Calculated properties

[r2SCAN] Ge1 Se2 Y3 [No. 71]: V/N = 24.6 Å^3/atom
[r2SCAN+rVV10] Cd2 Mg2 Se1 Te3 [No. 5]: V/N = 32.1 Å^3/atom
[r2SCAN+rVV10] S3 Sb8 Se9 [No. 2]: V/N = 27.2 Å^3/atom
[r2SCAN] Zr5AgBi3 [P63/mcm]: V/N = 22.6 Å^3/atom
[r2SCAN] Ba3Hf2O7 [I4/mmm]: V/N = 15.8 Å^3/atom
[r2SCAN+U] O7 Ti1 V2 [No. 205]: V/N = 15.8 Å^3/atom
[r2SCANh] Co2 K1 Se3 [No. 11]: V/N = 22.7 Å^3/atom
[r2SCAN+U] Ca1 Cu1 F4 [No. 140]: V/N = 12.4 Å^3/atom; vs experiment: volume 12.43 Å³/atom (diffraction)
[r2SCAN+rVV10] K1 Mn1 O4 [No. 14]: V/N = 15.8 Å^3/atom; vs experiment: K1 Mn1 O4 (Pnma): volume 16.20 Å³/atom (diffraction)
[r2SCAN] BaSr2O3 [P-3m1]: V/N = 18.6 Å^3/atom
[r2SCAN] Bi1 Fe2 O1 [No. 141]: V/N = 17.7 Å^3/atom
[r2SCAN+U] Ba4 Fe1 O8 Ta1 [No. 65]: V/N = 15.8 Å^3/atom